{"formula": "ordered Na₃AlAs₁.₅P₀.₅", "sg": "Cm", "xc": "DFT (PBEsol)", "volume [Å³ per atom]": 23.5}
{"formula": "zinc-blende Si₀.₅Ge₀.₅", "xc": "DFT (PBEsol)", "volume [Å³ per atom]": 21.2}
{"formula": "zirconium niobium tungsten nitride Zr₃Nb₂WN₆", "sg": "P3m1", "xc": "r2SCAN meta-GGA", "resistivity from phonons at 300 K (in the basal plane) [μΩ cm]": 91.00, "resistivity from phonons at 300 K (along c) [μΩ cm]": 322.4, "electron-phonon coupling constant λ": 0.964, "electrons' mean free path at 300 K [nm]": 1.793}
{"formula": "LaSi₂TaO₈", "sg": "I4̄", "xc": "r2SCAN+rVV10", "volume [Å³ per atom]": 10.6}
{"formula": "ordered AgGaS₀.₅Se₁.₅", "sg": "C2", "xc": "HSE06 hybrid DFT", "calculated smallest direct gap [eV]": 1.589}
{"formula": "B2 RuAl", "sg": "Pm-3m", "case": "+1.5% shear strain between [001] and [110]", "xc": "r2SCAN meta-GGA", "density of states within about 0.2 eV of the Fermi level [states/eV per atom]": 0.760, "mean Fermi velocity [10⁵ m/s]": 5.798, "energy relative to the unstrained cell [meV/atom]": 1.255, "shear stress [GPa]": 2.034}
{"formula": "titanium palladium antimonide Ti₂PdSb₃", "sg": "P4̄m2", "xc": "r2SCAN meta-GGA", "volume [Å³ per atom]": 20.3}
{"formula": "YSi2", "sg": "P6/mmm", "case": "+3.6% shear strain between [0001] and [1-100]", "xc": "HSE06 hybrid DFT", "lowest optical phonon at the zone centre (negative if imaginary) [cm⁻¹]": 119.8}
{"formula": "Mg-Ti-Au compound MgTi₂Au₃", "sg": "P4/mmm", "xc": "DFT-LDA", "remark": "doubtful: it includes the strain energy of another functional's geometry", "formation energy [eV per atom]": -0.45}
{"formula": "Pd-Al compound Pd₅Al", "sg": "P4/mmm", "xc": "DFT (PBEsol)", "density of states within about 0.2 eV of the Fermi level [states/eV per atom]": 1.170, "Drude plasma energy (mean over directions) [eV]": 5.398, "Drude plasma energy (in the basal plane) [eV]": 5.679, "Drude plasma energy (along c) [eV]": 4.789, "resistivity times mean free path, ρλ (mean over directions) [10⁻¹⁶ Ω m²]": 7.761, "resistivity times mean free path, ρλ (in the basal plane) [10⁻¹⁶ Ω m²]": 6.748}
{"formula": "Pd-Cu-Zn compound PdCuZn₂", "sg": "P4/mmm", "xc": "AM05", "lowest optical phonon at the zone centre (negative if imaginary) [cm⁻¹]": 120.2}
{"formula": "vanadium sulfide V₅S₄", "sg": "I4/m", "xc": "DFT (PBEsol)", "remark": "without LO-TO splitting", "highest zone-center phonon [cm⁻¹]": 430}
{"formula": "graphite (C)", "sg": "P6₃/mmc", "case": "[11̄00] axis strained uniaxially by +2%", "xc": "r2SCAN+rVV10", "energy relative to the unstrained cell [meV/atom]": 11.37, "uniaxial stress, positive in tension [GPa]": 20.60}
{"formula": "Pt-Ni-Ag compound Pt₃Ni₂Ag", "sg": "P4/mmm", "xc": "DFT (PBEsol)", "density [g/cm³]": 16.25, "mean distance to the nearest neighbour [Å]": 2.606, "lattice constant a [Å]": 2.720, "lattice constant c [Å]": 11.20, "mean distance from the Ag site to its 12 nearest neighbours [Å]": 2.818}
{"formula": "ordered Cd₀.₂₅Zn₀.₇₅O", "sg": "P4̄m2", "xc": "TPSS", "calculated band gap [eV]": 0.28, "measured": "Cd0.25Zn0.75O (alloy, P63mc): band gap = 2.46 eV (film, near-band-edge luminescence)"}
{"formula": "Sr-Pt-Ga compound SrPtGa₃", "sg": "I4mm", "case": "under 5 GPa", "xc": "HSE06 hybrid DFT", "volume [Å³ per atom]": 19.5}